DFT results

Formula, Symmetry, Case, Theory, Remark, Result, expt.
trigonal In3P2As, P3m1, -, PBE+D3(BJ), -, Debye temperature Θ_D from the average sound velocity 269.0 K, -
monoclinic TaNb5, P2/m, -, PET-MAD-S 1.6 (machine-learned potential), -, Hill-averaged shear modulus G_H 14.83 GPa; E_VRH 42.59 GPa, -
tetragonal Pb2ZrHfO6, P4mm, -, SevenNet-l3i5 (machine-learned potential), -, volume per atom 14.9 Å³ per atom, -
trigonal TaWSSe3, P3m1, -, PBE+D3(BJ), -, enthalpy of formation -0.74 eV per atom, -
monoclinic HfTi6N7, C2/m, -2.4% uniaxial strain parallel to [001], r2SCAN, -, volume per atom 9.7 Å³ per atom, -
inverse spinel MgGa2O4, Imma, -, PBE, doubtful, directionally averaged hole effective mass (harmonic mean) 0.839 m₀, -
HfNbS4, -, two-dimensional (2D) nanosheet, WC, -, D(E) averaged from about 0.2 eV below to about 0.2 eV above E_F 0.402 states/eV per atom, -
zinc-blende gallium(III) arsenide, -, +1.6% uniaxial strain parallel to [110], PBE, -, mass density 5.016 g/cm3; mean nearest-neighbour distance 2.489 Å; shortest As–neighbor distance in the first coordination shell 2.489 Å; longest As bond length in the first coordination shell 2.503 Å; average transverse strain -0.338 %, "unstrained GaAs (zincblende, F-43m): density = 5.32 g/cm³ (300 K)"
cubic Ge5SiN8, F-43m, "(001) biaxial strain, ε = -1%", PBEsol, -, E(ε) − E(0) 2.802 meV atom⁻¹; half-trace of the in-plane stress tensor (compression negative) -4.624 GPa, -
tetragonal Ti2Mo2CN, I-4m2, at 6 GPa, PBEsol, -, volume per atom 12.0 Å³ per atom, -
orthorhombic VSn2, Fddd, +1.6% uniaxial strain parallel to [010], PBEsol, -, D(E) averaged from about 0.4 eV below to about 0.4 eV above E_F 0.700 states/eV per atom; E(ε) − E(0) 2.287 meV atom⁻¹; uniaxial normal stress (compression negative) 2.248 GPa, -
GeBi2In2Te7, P-3m1, -, LDA, -, volume per atom 30.4 Å³ per atom, -
Ti3Hf2C2N3, Imm2, -, r2SCAN, -, unit cell dimension a 3.120 Å; lattice parameter b 4.415 Å; c-axis lattice parameter 15.55 Å; mass density 8.786 g/cm3; mean nearest-neighbour distance 2.168 Å, -
tetragonal Ti2CO2, I-4m2, "+3% strain along [100], no Poisson relaxation", PBEsol, without LO-TO splitting, highest-frequency Γ mode without LO–TO splitting 708 cm^-1, -
zinc-blende indium(III) arsenide, F-43m, "(001) biaxial strain, ε = -4.5%", PBEsol+D3, -, E(ε) − E(0) 28.46 meV atom⁻¹; half-trace of the in-plane stress tensor (compression negative) -3.822 GPa, -
trigonal Ga5SbP6, P3m1, -, GFN1-xTB (tight binding), -, volume per atom 23.2 Å³ per atom, -
lanthanum zirconate pyrochlore, -, -2.4% uniaxial strain parallel to [001], HSE06@PBE, -, calculated band gap E_g 5.55 eV, -
Hg5Se4Te, I-4m2, +2% uniaxial strain along [001], MACE-MPA-0 (machine-learned potential), -, volume per atom 32.4 Å³ per atom, -
clinocervantite (diantimony tetroxide), -, -, HSEsol, -, calculated minimum direct band gap 3.373 eV, "SbO2 (Pna21): band gap = 3.26 eV (powder, UV-vis absorption at room temperature)"
Si2N2O, Cmc21, "+2% uniaxial strain along [100], other dimensions held", PBE, -, frequency of the lowest Γ-point optical mode (negative values denote imaginary frequencies) 180.9 cm^-1, -
HgZn5SeTe5, P3m1, -, Stillinger-Weber (force field), -, Hill-averaged shear modulus G_H 20.15 GPa; E_VRH 53.65 GPa; elastic stiffness c11 77.34 GPa; elastic stiffness c12 39.73 GPa; elastic stiffness c13 38.68 GPa; elastic stiffness c33 89.75 GPa, -
monoclinic YGa2N3, Cm, -, PBEsol, -, mass density 5.597 g/cm3; mean nearest-neighbour distance 1.988 Å; unit cell dimension a 12.23 Å; lattice parameter b 3.389 Å; c-axis lattice parameter 7.990 Å; β (conventional cell) 104.4 °, -
RbKTiCl6, F-43m, -0.5% uniaxial strain along [001], GW (G0W0@PBEsol), -, calculated band gap E_g 4.68 eV, -
trigonal GeSi5C5Sn, P3m1, "(0001) biaxial strain, ε = +1.2%", rev-vdW-DF2, -, unit cell dimension a 3.127 Å; c-axis lattice parameter 18.83 Å; mass density 4.079 g/cm3; mean nearest-neighbour distance 1.984 Å; shortest Ge–neighbor distance in the first coordination shell 2.502 Å; longest Ge bond length in the first coordination shell 2.502 Å, -
tetragonal bismuth (Bi), P4/nmm, -, MACE-MPA-0 (machine-learned potential), -, volume per atom 34.8 Å³ per atom, "Bi (R-3m): volume = 35.07 Å³/atom (78 K, diffraction)"
tetragonal Sr2PbSnO6, P4/mmm, -, PBE, doubtful, D(E) averaged from about 0.2 eV below to about 0.2 eV above E_F 0.046 states/eV per atom, -
orthorhombic CuCo2Ge2, Pmma, "(100) biaxial strain, ε = +1.6%", LDA, -, net spin moment 0.05 Bohr magnetons per atom, -
orthorhombic iron oxyfluoride (FeOF), Pmn2_1, -, PBEsol, -, largest on-site spin moment 3.542 μB, "FeOF (P42/mnm): ordered moment = 4.8 μB (for Fe, 4.2 K)"
trigonal Hf3O, P312, -, PBEsol, -, mass density 13.73 g/cm3; mean nearest-neighbour distance 2.255 Å; unit cell dimension a 5.523 Å; c-axis lattice parameter 15.15 Å; average distance from the Hf site to its 2 nearest neighbors 2.257 Å, -
LuScTaNbO8, P2, +1.5% biaxial strain in the (010) plane, SevenNet-l3i5+D3(BJ) (machine-learned potential), -, E(ε) − E(0) 5.033 meV atom⁻¹; half-trace of the in-plane stress tensor (compression negative) 4.417 GPa, -
4H-Cu, P63/mmc, -, SCAN, doubtful, D(E) averaged from about 0.2 eV below to about 0.2 eV above E_F 0.295 states/eV per atom, -
Co8SiGe3, P-6m2, at 5 GPa, r2SCAN, -, volume per atom 10.7 Å³ per atom, -